DFT results

1. cadmium zinc oxide CdZn$_2$O$_3$ [P6$_3$mc]: PBE0@PBE calculated smallest direct gap 2.322 eV
2. aluminum bismuth selenide Al$_2$BiSe$_4$ [P4/nnc], lattice parameters set to Ga$_2$BiSe$_4$ values: HSEsol calculated smallest direct gap 3.014 eV
3. calcium hafnium tin oxide Ca$_2$HfSnO$_6$ [Fm$\bar{3}$m]: r2SCAN+rVV10 calculated smallest direct gap 4.146 eV
4. magnesium cadmium mercury oxide Mg$_2$CdHg$_3$O$_6$ [R3], (0001) biaxial strain, ε = +2%: HSE06+D3(BJ) calculated smallest direct gap 0.673 eV
5. ordered In$_{0.25}$Al$_{0.75}$N [Pm]: GW (G₀W₀@PBEsol) calculated smallest direct gap 3.220 eV
6. sodium copper titanium nitride NaCuTiN$_2$ [P$\bar{4}$m2]: DFT (LDA) calculated smallest direct gap 1.369 eV
7. Al4TeSe2S [P3m1], -1.5% biaxial strain in the (0001) plane: PBE0 calculated smallest direct gap 2.760 eV
8. AlNbO$_4$ (aluminum niobate) [P$\bar{4}$m2], pressure: 10 GPa: PBE0@PBE calculated smallest direct gap 5.019 eV
9. GeZr$_2$O$_6$ [C2], +0.5% [001] uniaxial strain: DFT-PBE calculated smallest direct gap 4.605 eV
10. copper silver chloride CuAgCl$_2$ [P4/mmm]: DFT-PBE (remark: doubtful: the gap is so narrow that the bands may be crossed or inverted) calculated smallest direct gap 0.933 eV
11. GeSi5N8 [R-3m], -2% biaxial strain in the (0001) plane: HSE06@PBE calculated smallest direct gap 3.970 eV
12. Zn2GaAl3O8 [Cm], -2% uniaxial strain along [001]: HSE06@PBE calculated smallest direct gap 4.035 eV
13. ordered PbSe$_{0.5}$Te$_{0.5}$ [P4/mmm], +0.75% [110] uniaxial strain: BLYP calculated smallest direct gap 0.334 eV [observed: unstrained PbSe0.5Te0.5 (alloy, Fm-3m): band gap = 0.3 eV (300 K, optical gap)]
14. AuTeI [P2$_1$/c], (010) biaxial strain, ε = -1.5%: PBE0@PBE calculated smallest direct gap 1.906 eV [observed: unstrained AuTeI (P21/c): optical gap = 0.9 eV (approximate value, spectral reflectance)]
15. Sc2AlB3N6 [P-6]: rev-vdW-DF2 calculated smallest direct gap 1.651 eV
16. cesium lithium niobium oxide CsLiNb$_2$O$_6$ [R3]: DFT (LDA) (remark: doubtful: this method may have relaxed the cell to another structure than the given one) calculated smallest direct gap 3.897 eV